Simulation summary

ZnHg₂MgCd₂S₆ (Cm), (001) biaxial strain, ε = -1% / PBEsol (remark: doubtful) / mean electronic dielectric constant ε_∞ 6.867 / static refractive index n(0) averaged over directions 2.621
barium ruthenium nickel arsenide (BaRuNiAs₂) (I-4m2) / AM05 / atomic volume 19.9 A^3/atom
rubidium iridium sulfide (RbIrS₂) (R-3m) / TPSS / near-Fermi-level density of states (DOS, window half-width ≈ 0.2 eV) 0.325 states/eV per atom / mean Fermi speed 2.397 10⁵ m/s
L10 CuAu (P4/mmm), under uniaxial strain of -0.8% in the [001] direction / revTPSS / atomic volume 14.1 A^3/atom; vs experiment: unstrained CuAu (P4/mmm): volume = 14.39 Å³/atom (diffraction)
AlB4N5 (R3m) / r2SCAN / atomic volume 6.8 A^3/atom
TiAg₄GeS₆ (P1) / r2SCAN0 / enthalpy of mixing ΔH_mix from the Cc end members Ag₂GeS₃ and Ag₂TiS₃ -3.144 meV atom⁻¹
intermetallic Ti₆IrPd (I4/mmm) / r2SCAN / near-Fermi-level density of states (DOS, window half-width ≈ 0.2 eV) 1.058 states/eV per atom
SiC (Cmmm) / r2SCAN+D3(BJ) / lowest zone-center optical phonon frequency (negative if imaginary) 254.5 cm-1
In₂B₄As₃Sb₃ (P3m1) / PET-MAD-S 1.6 (machine-learned potential) / atomic volume 20.4 A^3/atom
intermetallic NbPt₂ (Cmcm) / PBEsol / calculated band gap 0.00 eV
intermetallic Cu₂AuIn (P4/mmm) / r2SCAN / product of resistivity and electron mean free path in the ab plane 8.404 10⁻¹⁶ Ω m² / ρ × λ parallel to the c axis 8.483 10⁻¹⁶ Ω m²
strontium silver oxide (SrAgO₂) (Cmmm) / PBEsol (remark: without LO-TO splitting) / ω_max(Γ) 455 cm-1
Bi₂Lu₃SbO₆ (C2/m) / r2SCAN / highest zone-center phonon frequency of the computed cell 568.8 cm-1 / enthalpy of mixing ΔH_mix from the R-3m end members LuBiO₂ and LuSbO₂ 0.886 meV atom⁻¹
tin silicide (SnSi₅) (P3m1) / MN15 / calculated band gap 1.71 eV
Mo2N (P63/mmc) / TM / enthalpy of formation -0.35 eV/atom; vs experiment: Mo2N (phase not stated): formation enthalpy = -19.5 kcal/mol (298.15 K, combustion calorimetry)
LaFeF6 (Fm-3m), -0.8% biaxial strain in the (110) plane / PBEsol+DMFT / long-time d-shell moment in the paramagnet (maximum over sites) 4.807 μB / maximum instantaneous local moment of a d shell 4.825 μB